First-principles data

zinc-blende Si0.5Ge0.5 (F-43m, #216) was studied in GFN1-xTB (tight binding), where its shear modulus (Hill average) equals 39.03 GPa, its Young's modulus (Hill average) equals 100.0 GPa and its energy relative to the R-3m structure equals 18.65 meV/atom. Within rSCAN, sylvanite (AgAuTe4) is found to have a calculated band gap of 0.0 eV. As measured, it has a band gap of 0 eV (metallic, no gap).